Simulation summary

When A15 Mo3Ge [Pm-3n] is calculated with PBEsol+DMFT, the computed bandgap energy is 0.00 eV. In experiments on it, the band gap is 0 eV (a metal, no gap).
When LaAgSe2O8 [P-3m1] is calculated with DFT-PBEsol, the computed bandgap energy is 1.85 eV.